Simulation summary

simple cubic Ge; PBEsol; volume: 19.0 Å³ per atom [expt.: Ge (Fd-3m): volume = 22.64 Å³/atom (298 K, diffraction)]